First-principles data

Measurements on SrTiO3 (Pm-3m) find a band gap of 3.2 eV (298 K). Within HSE03, cubic strontium titanate in Pm-3m is found to have a theoretical band gap of 3.1 eV.
When unstrained CdTe (cubic, F-43m) is measured, the band gap is 1.45 eV. Within B3LYP, zinc-blende CdTe in F-43m (+1% uniaxial strain along [111]) is found to have a theoretical band gap of 1.9 eV.
Within r2SCAN+rVV10, cubic InAlO3 (indium aluminum oxide) in Pm-3m (on the lattice of YAlO3) is found to have a theoretical band gap of 0.0 eV.
monoclinic aluminum niobate in C2/m was studied in HSE06@PBE, where its theoretical band gap equals 5.6 eV.
Within HSE06@PBE, hexagonal Cl2KPPb2 in P-6m2 (at 2 GPa) is found to have a theoretical band gap of 0.4 eV.
As measured, unstrained GeS (orthorhombic layered, Pnma) has a band gap of 1.69 eV (80 K, optical absorption). rhombohedral germanium monosulfide (GeS) in R3m (-4.5% biaxial strain in the (0001) plane, other dimensions held) was studied in PBEsol, where its theoretical band gap equals 0.0 eV.
HfZr3O8 in Amm2 (+1.5% biaxial strain in the (001) plane) was studied in PBEsol, where its theoretical band gap equals 3.8 eV.
Within HSEsol, tetragonal BaBiHfNaO6 in I-4m2 is found to have a theoretical band gap of 3.0 eV.
Within PBE, monoclinic TaGaAs (tantalum gallium arsenide) in C2 is found to have a theoretical band gap of 0.0 eV.
Within HSE06, tetragonal ordered InAs0.8Sb0.2 in I-4m2 (+0.75% shear strain between [100] and [001]) is found to have a theoretical band gap of 0.3 eV.
tetragonal calcium hydride (CaH2) in P42/mnm was studied in PBEsol, where its theoretical band gap equals 2.5 eV.
trigonal ordered HfTa0.5Nb0.5N2 in P3m1 (P3m1 order with 20% unlike pairs) was studied in r²SCAN, where its theoretical band gap equals 0.0 eV.